Simulation summary

We ran LDA on CaInAlSe4 (space group I-4) (+1% biaxial strain in the (100) plane) and found that its mean electron effective mass is 0.28 m_e.
We ran HSE06+D3 on MoCl₆ (space group P3̄1m) (at 2 GPa) and found that its calculated band gap is 1.8 eV.
We ran r²SCAN on SnCuIn₂ (space group Fm3̄m) (at 4 GPa) and found that its volume is 21 Å³/atom.
We ran SevenNet-0 (machine-learned potential) on ordered Zr₀.₈Ti₀.₂Mg (space group P4/mmm) and found that its formation energy is 0.1 eV/atom.
When Mg₂AsN₃ (space group Cmc2₁) is calculated with DD-r2SCANH, the calculated smallest direct gap is 5.050 eV.
When Na2LiWO3F3 (space group R3) is calculated with GGA-PBEsol, the formation energy is -2.5 eV/atom.
When RhMn₃Nb₂ (space group P6₃/mmc) is calculated with GGA-PBEsol, the density of states within about 0.4 eV of the Fermi level is 1.101 states/eV per atom.
When Sn₂ZrO₆ (space group P3̄1m) is calculated with DSH, the calculated smallest direct gap is 5.935 eV.
We ran M06-SX on C₈H₁₀P₂ (space group P2₁/c) (at 1 GPa) and found that its calculated band gap is 4.7 eV.
When TiZr₂HfS₈ (space group C222) is calculated with HSE, the calculated smallest direct gap is 0.659 eV.
When Al₅RhTa (space group P4/mmm) (in the ZrRhAl₅ lattice) is calculated with PET-OMAD-S (machine-learned potential), the elastic constant C44 is 58.37 GPa, the Poisson's ratio (Hill average) is 0.280, the longitudinal speed of sound in a polycrystal is 5.491 km/s, the transverse speed of sound in a polycrystal is 3.037 km/s and the elastic Debye temperature is 394.6 K.
When Al₄CO₄ (space group Cmc2₁) (shear strain of +2.25% between the [010] and [100] directions) is calculated with LDA (remark: doubtful), the hole mass (harmonic mean over directions) is 5.662 m_e.
When AsN9 (space group R-3) (on the lattice of SbN9) is calculated with rev-vdW-DF2, the mean electron effective mass is 1.87 m_e.
We ran SevenNet-0 (machine-learned potential) on Ti₅GeSi₂ (space group I4/mcm) and found that its elastic constant C44 is 59.67 GPa, its Poisson's ratio (Hill average) is 0.325, its longitudinal speed of sound in a polycrystal is 6.609 km/s, its transverse speed of sound in a polycrystal is 3.368 km/s and its elastic Debye temperature is 447.7 K.
When Nb5Mo3 (space group P4/mmm) is calculated with HSE, the density of states within about 0.4 eV of the Fermi level is 0.708 states/eV per atom.
When B2 NiMn (space group Pm3̄m) is calculated with MEAM (force field) (remark: without LO-TO splitting), the highest zone-center phonon frequency is 311 cm-1.
When Mn2Ni5Si (space group Pbam) is calculated with MACE-MPA-0 (machine-learned potential), the formation energy is -0.3 eV/atom.
When HgZnCdMgTe₄ (space group Pmm2) is calculated with r²SCAN, the lattice constant a is 4.530 Å, the lattice constant b is 4.542 Å, the lattice constant c is 12.90 Å, the density is 5.711 g/cm³, the mean distance to the nearest neighbour is 2.762 Å and the shortest distance from Te to its first shell of neighbours is 2.680 Å.
When Al₃Co₆MoHf₂ (space group P4/mmm) (biaxially strained by +3.6% in the (001) plane, cell otherwise fixed) is calculated with GGA-PBEsol, the density of states within about 0.4 eV of the Fermi level is 0.670 states/eV per atom, the spin polarisation near the Fermi level is 7.99 %, the largest spin moment on one atom is 1.240 μB and the mean in-plane stress, positive in tension is 12.51 GPa.
When Sc4AsSe4 (space group C2/m) is calculated with GGA-PBEsol, the volume is 22 Å³/atom.
We ran r2SCAN+D4 on C8H7BrO2 (space group P-1) (at 6 GPa) and found that its volume is 8 Å³/atom. Experimentally, C8H7BrO2 (P-1) at ambient pressure has a volume of 10.70 Å³/atom (173 K, diffraction).
When ZrSnSe2S2 (space group P-4) (at 6 GPa) is calculated with GGA-PBEsol (remark: doubtful), the hole mass (harmonic mean over directions) is 0.605 m_e.
We ran r2SCAN+D4 on Sb4N6Se (space group Pnnm) and found that its hole mass (harmonic mean over directions) is 1.725 m_e.
When In₈Cu₂AuPd (space group I4/mmm) is calculated with GGA-PBEsol (remark: without LO-TO splitting), the highest zone-center phonon frequency is 176 cm-1.